DFT results

formula & space group & system & functional & remark & result & experiment \\
\hline
orthorhombic VSe & Cmcm & - & GGA-PBEsol & - & cell volume per atom 17 Å^3/atom & VSe (P63/mmc): volume = 16.59 Å³/atom (diffraction) \\
orthorhombic Ca$_4$ZnTe$_4$S & Immm & - & HSE & - & calculated min. direct gap 2.142 eV & - \\
tetragonal GdCr$_4$C$_4$ & I4/m & - & GGA-PBEsol & - & mass density 7.226 g/cm3; average distance from each atom to its closest neighbor 1.975 Å; a 7.735 Å; c-axis lattice parameter 3.175 Å; average nearest-neighbor distance at the 8-coordinate Gd site 2.591 Å & - \\
orthorhombic Al$_2$Se$_3$ & Pna2$_1$ & +1.6% uniaxial strain parallel to [100] & TPSSh & - & calculated min. direct gap 1.796 eV & unstrained Al2Se3 (defect wurtzite, P63mc): band gap = 3.1 eV (300 K) \\
B2 RuGa & - & - & HSEsol & - & calculated band-gap energy 0.0 eV & - \\
Ge7S2SeTe4 & R3m & - & HSE & - & calculated band-gap energy 0.4 eV & - \\
trigonal V$_2$C & P$\bar{3}$m1 & lattice fixed to that of Ta$_2$C & GGA-PBEsol & - & c$_{44}$ 8.99 GPa & - \\
Hf$_3$TiS$_8$ & - & 2D sheet, in-plane ε$_{xx}$ = ε$_{yy}$ = +3% & HISS & - & calculated min. direct gap 2.260 eV & - \\
monoclinic Ag$_4$SnSiS$_6$ & Cm & [100], [010] shear strain component = +4.5% & HSE & doubtful: the result may have an error that comes from the set-up or the analysis & longest S bond length in the first coordination shell 2.616 Å & - \\
hexagonal HfPdNiAl & P$\bar{6}$m2 & - & DFT-LDA & - & formation energy -0.7 eV atom⁻¹ & - \\
cubic ScPb$_2$TaO$_6$ & Fm$\bar{3}$m & at 6 GPa & B3PW91 & - & calculated min. direct gap 4.416 eV & - \\
tetragonal Al1 Bi5 Y4 & I4/m, tetragonal & - & HSE & doubtful: it includes the strain energy of another functional's geometry & formation energy -0.8 eV atom⁻¹ & - \\
monoclinic PdAuIn$_3$ & P2/m & - & N12 & doubtful: it includes the strain energy of another functional's geometry & formation energy -0.3 eV atom⁻¹ & - \\
monoclinic MgSiN$_2$ & Cm & - & SevenNet-l3i5+D3(BJ) (machine-learned potential) & - & Hill-averaged shear modulus G$_H$ 94.44 GPa; E$_{Hill}$ 241.0 GPa; VRH Poisson's ratio 0.276; polycrystalline longitudinal elastic wave velocity v$_l$ 9.870 km/s; aggregate shear-wave velocity V$_S$ 5.489 km/s; Debye temperature from elastic constants 827.2 K & MgSiN2 (Pna21): shear modulus = 113 GPa (powder), Young's modulus = 281 GPa (ceramic), Poisson's ratio = 0.246 (powder), longitudinal speed of sound = 10.33 km/s (polycrystal), transverse speed of sound = 5.99 km/s (polycrystal), Debye temperature = 900 K (polycrystal, from elastic constants) \\
monoclinic Mg$_2$PbZnSe$_4$ & Pm & - & DFT-LDA & - & formation energy -0.8 eV atom⁻¹ & - \\
TiAl3-type Pd3In & I4/mmm & - & DFT-LDA & - & electronic density of states near the Fermi level (within about 0.2 eV) 0.450 states/eV per atom; Fermi-surface average of v$_F$ 5.831 10⁵ m/s & - \\
tetragonal MgTlAlTe$_4$ & I$\bar{4}$ & lattice fixed to that of MgInAlTe$_4$ & MS2 & - & calculated band-gap energy 0.8 eV & - \\
trigonal GaAl$_4$BP$_6$ & P3m1 & - & PET-OMAD-S (machine-learned potential) & - & cell volume per atom 19 Å^3/atom & - \\
tetragonal SrRuAs & P4/nmm & - & r2SCAN+D3(BJ) & - & bulk elastic modulus 38 GPa & - \\
Rh3IrAl4 & P4/mmm & -1% biaxial strain in the (110) plane & r²SCAN & - & strain perpendicular to the (110) plane 0.736 % & - \\
monoclinic Ag$_3$LaGa$_2$O$_6$ & C2/m & +1% uniaxial strain parallel to [100] & HSE & - & cell volume per atom 14 Å^3/atom & - \\
AgSb2F12 & P-1 & -1.6% biaxial strain in the (001) plane & r2SCAN+D3(BJ) & doubtful: the average over energy may be far from the value at the Fermi level itself, and can even change the other way & electronic density of states near the Fermi level (within about 0.4 eV) 0.211 states/eV per atom & - \\
tetragonal BaPbAl$_4$S$_8$ & P422 & biaxially strained by -3% in the (100) plane & MACE-MPA-0 (machine-learned potential) & - & E$_{strain}$ 12.43 meV atom⁻¹; average of the two in-plane principal stresses (tension taken as positive) -2.775 GPa & - \\
orthorhombic SrSiOSe$_2$ & P2$_1$2$_1$2$_1$ & - & HSE & - & Debye temperature from elastic constants 256.7 K & - \\